Calculated properties

Within DFT (r2SCAN), AlMoB MAB phase is found to have a compression modulus of 225 GPa. In the lab, AlMoB (Cmcm) shows a bulk modulus of 232.9 GPa (layered orthorhombic AlMoB, ceramic, 300 K, resonant ultrasound spectroscopy).